Crystal	Space group	Case	Method	Calculated minimum direct energy gap [eV]	experiment
hexagonal WMoS4	P-6m2	+2.4% uniaxial strain along [11-20]	DFT-LDA	1.459	unstrained WMoS4 (alloy, P63/mmc): smallest direct gap = 1.85 eV (photoluminescence)
tetragonal HfZrO4	P-4m2	-3% biaxial strain in the (001) plane	HSE06@PBE	6.432	-